{"compound": "MgRu2CoC", "space_group": "P4/mmm", "method": "HSE06 hybrid DFT", "elastic constant C33 [GPa]": 420.2, "elastic constant C44 [GPa]": 127.6, "ν (Hill average)": 0.248, "longitudinal acoustic velocity (polycrystalline average) [km/s]": 7.310, "transverse sound velocity v_t of the polycrystalline aggregate [km/s]": 4.231, "Debye temperature (elastic) [K]": 611.3}
{"compound": "Al3N2As", "space_group": "I-4m2", "method": "DFT (PBEsol)", "elastic constant C33 [GPa]": 136.7, "elastic constant C44 [GPa]": 83.05, "ν (Hill average)": 0.335, "estimated Vickers hardness (empirical correlation) [GPa]": 7.591, "longitudinal acoustic velocity (polycrystalline average) [km/s]": 7.372, "transverse sound velocity v_t of the polycrystalline aggregate [km/s]": 3.676}
{"compound": "GaAsS4", "space_group": "I-4", "system": "on the lattice of InAsS4", "method": "DFT (PBEsol)", "elastic constant C33 [GPa]": 33.90, "elastic constant C44 [GPa]": 17.26, "ν (Hill average)": 0.161, "longitudinal acoustic velocity (polycrystalline average) [km/s]": 3.095, "transverse sound velocity v_t of the polycrystalline aggregate [km/s]": 1.968, "Debye temperature (elastic) [K]": 220.0}
{"compound": "ScNbInC", "space_group": "P-3m1", "method": "r2SCAN meta-GGA", "elastic constant C33 [GPa]": 224.8, "elastic constant C44 [GPa]": 75.66, "ν (Hill average)": 0.232, "longitudinal acoustic velocity (polycrystalline average) [km/s]": 5.944, "transverse sound velocity v_t of the polycrystalline aggregate [km/s]": 3.513, "Debye temperature (elastic) [K]": 450.3}
{"compound": "MgCdSe2", "space_group": "P-4m2", "method": "PBEsol+D3(BJ)", "elastic constant C33 [GPa]": 60.85, "elastic constant C44 [GPa]": 20.06, "ν (Hill average)": 0.382, "longitudinal acoustic velocity (polycrystalline average) [km/s]": 3.963, "transverse sound velocity v_t of the polycrystalline aggregate [km/s]": 1.734, "Debye temperature (elastic) [K]": 194.5}
{"compound": "HfZrZn12In2", "space_group": "I4/mmm", "method": "r2SCAN meta-GGA", "elastic constant C33 [GPa]": 100.6, "elastic constant C44 [GPa]": 19.96, "ν (Hill average)": 0.347, "longitudinal acoustic velocity (polycrystalline average) [km/s]": 3.935, "transverse sound velocity v_t of the polycrystalline aggregate [km/s]": 1.906, "Debye temperature (elastic) [K]": 250.0}
{"compound": "SnBr2", "space_group": "P-3m1", "method": "DFT-LDA", "elastic constant C33 [GPa]": 22.76, "elastic constant C44 [GPa]": 8.52, "ν (Hill average)": 0.305}
{"compound": "MgSn2Bi2", "space_group": "R-3m", "method": "r2SCAN meta-GGA", "elastic constant C33 [GPa]": 54.46, "elastic constant C44 [GPa]": 23.49, "ν (Hill average)": 0.275, "longitudinal acoustic velocity (polycrystalline average) [km/s]": 3.061, "transverse sound velocity v_t of the polycrystalline aggregate [km/s]": 1.706, "Debye temperature (elastic) [K]": 181.8}
{"compound": "Al2Te3", "space_group": "I4_1md", "method": "HSE06 hybrid DFT", "elastic constant C33 [GPa]": 31.38, "elastic constant C44 [GPa]": 14.23, "ν (Hill average)": 0.240, "longitudinal acoustic velocity (polycrystalline average) [km/s]": 2.987, "transverse sound velocity v_t of the polycrystalline aggregate [km/s]": 1.747, "Debye temperature (elastic) [K]": 174.9}
{"compound": "MoPd7", "space_group": "P-6m2", "method": "DFT (PBEsol)", "elastic constant C33 [GPa]": 373.5, "elastic constant C44 [GPa]": 52.99, "ν (Hill average)": 0.355, "longitudinal acoustic velocity (polycrystalline average) [km/s]": 5.145, "transverse sound velocity v_t of the polycrystalline aggregate [km/s]": 2.439, "Debye temperature (elastic) [K]": 334.6}
{"compound": "PtMn7", "space_group": "P-6m2", "method": "DFT (PBEsol)", "elastic constant C33 [GPa]": 589.1, "elastic constant C44 [GPa]": 159.8, "ν (Hill average)": 0.273, "longitudinal acoustic velocity (polycrystalline average) [km/s]": 6.943, "transverse sound velocity v_t of the polycrystalline aggregate [km/s]": 3.882, "Debye temperature (elastic) [K]": 580.0}
{"compound": "Ac2SeH4", "space_group": "R-3m", "system": "same cell size and shape as Ac2SH4", "method": "r2SCAN meta-GGA", "elastic constant C33 [GPa]": 138.7, "elastic constant C44 [GPa]": 30.89, "ν (Hill average)": 0.265, "longitudinal acoustic velocity (polycrystalline average) [km/s]": 4.159, "transverse sound velocity v_t of the polycrystalline aggregate [km/s]": 2.351, "Debye temperature (elastic) [K]": 305.0}
{"compound": "CsCuC2", "space_group": "P4/mmm", "method": "DFT (PBEsol)", "elastic constant C33 [GPa]": 287.7, "elastic constant C44 [GPa]": 0.77, "50th-percentile optical transition energy [eV]": 4.381, "ν (Hill average)": 0.307}
{"compound": "hexagonal Y2O3", "space_group": "P-3m1", "experimental value": "Y2O3 (Ia-3): Poisson's ratio 0.3 (polycrystal, 99.99% dense, ultrasonic pulse-echo), transverse speed of sound 3.712 km/s (polycrystal, 99.7% dense, ultrasonic); Y2O3 (bixbyite, Ia-3): Debye temperature 460 K; Y2O3 (cubic, Ia-3): longitudinal speed of sound 6.66 km/s (polycrystal, 298 K, resonance)", "method": "sX-LDA", "elastic constant C33 [GPa]": 207.7, "elastic constant C44 [GPa]": 102.5, "ν (Hill average)": 0.342, "longitudinal acoustic velocity (polycrystalline average) [km/s]": 6.632, "transverse sound velocity v_t of the polycrystalline aggregate [km/s]": 3.250, "Debye temperature (elastic) [K]": 464.7}
{"compound": "LaBi2O4I", "space_group": "P4/mmm", "method": "BEEF-vdW", "elastic constant C33 [GPa]": 69.31, "elastic constant C44 [GPa]": 16.57, "ν (Hill average)": 0.283, "longitudinal acoustic velocity (polycrystalline average) [km/s]": 3.580, "transverse sound velocity v_t of the polycrystalline aggregate [km/s]": 1.968, "Debye temperature (elastic) [K]": 238.8}
{"compound": "BaHOBr", "space_group": "P6_3mc", "method": "DFT (PBEsol)", "elastic constant C33 [GPa]": 58.10, "elastic constant C44 [GPa]": 3.98, "ν (Hill average)": 0.368, "longitudinal acoustic velocity (polycrystalline average) [km/s]": 3.188, "transverse sound velocity v_t of the polycrystalline aggregate [km/s]": 1.455, "Debye temperature (elastic) [K]": 172.2}
{"compound": "Zr2WC2", "space_group": "P4/mbm", "method": "HSE06 hybrid DFT", "elastic constant C33 [GPa]": 441.4, "elastic constant C44 [GPa]": 111.9, "ν (Hill average)": 0.251, "longitudinal acoustic velocity (polycrystalline average) [km/s]": 6.523, "transverse sound velocity v_t of the polycrystalline aggregate [km/s]": 3.761, "Debye temperature (elastic) [K]": 531.4}
{"compound": "Au8Li", "space_group": "I4/mmm", "system": "same cell size and shape as Pt8Li", "method": "DFT (PBEsol)", "elastic constant C33 [GPa]": 332.4, "elastic constant C44 [GPa]": 78.03, "ν (Hill average)": 0.415, "longitudinal acoustic velocity (polycrystalline average) [km/s]": 4.295, "transverse sound velocity v_t of the polycrystalline aggregate [km/s]": 1.639, "Debye temperature (elastic) [K]": 226.5}
{"compound": "Cs2Ba2PAs", "space_group": "P4mm", "method": "HSE06 hybrid DFT", "elastic constant C33 [GPa]": 29.07, "elastic constant C44 [GPa]": 1.81, "ν (Hill average)": 0.352}
{"compound": "Zr4CuIn3", "space_group": "P4/mmm", "method": "r2SCAN meta-GGA", "elastic constant C33 [GPa]": 152.8, "elastic constant C44 [GPa]": 62.78, "ν (Hill average)": 0.296, "longitudinal acoustic velocity (polycrystalline average) [km/s]": 4.689, "transverse sound velocity v_t of the polycrystalline aggregate [km/s]": 2.522, "Debye temperature (elastic) [K]": 305.4}
{"compound": "Fe6IrAl", "space_group": "R-3m", "method": "DFT (PBEsol)", "elastic constant C33 [GPa]": 397.6, "elastic constant C44 [GPa]": 70.94, "largest local magnetic moment (spin contribution) [Bohr magnetons]": 2.454, "ν (Hill average)": 0.319, "longitudinal acoustic velocity (polycrystalline average) [km/s]": 5.658, "transverse sound velocity v_t of the polycrystalline aggregate [km/s]": 2.916}
{"compound": "SrScIr2Ga2", "space_group": "P-3m1", "method": "HSEsol", "elastic constant C33 [GPa]": 115.8, "elastic constant C44 [GPa]": 41.61, "ν (Hill average)": 0.271, "longitudinal acoustic velocity (polycrystalline average) [km/s]": 4.116, "transverse sound velocity v_t of the polycrystalline aggregate [km/s]": 2.307, "Debye temperature (elastic) [K]": 282.3}
{"compound": "CsPb2F5", "space_group": "I4/mmm", "method": "rev-vdW-DF2", "elastic constant C33 [GPa]": 32.54, "elastic constant C44 [GPa]": 0.86, "ν (Hill average)": 0.375}
{"compound": "Mo3Pt2NiSi3", "space_group": "P3m1", "method": "r2SCAN meta-GGA", "elastic constant C33 [GPa]": 281.7, "elastic constant C44 [GPa]": 44.58, "ν (Hill average)": 0.419, "longitudinal acoustic velocity (polycrystalline average) [km/s]": 4.967, "transverse sound velocity v_t of the polycrystalline aggregate [km/s]": 1.857, "Debye temperature (elastic) [K]": 248.0}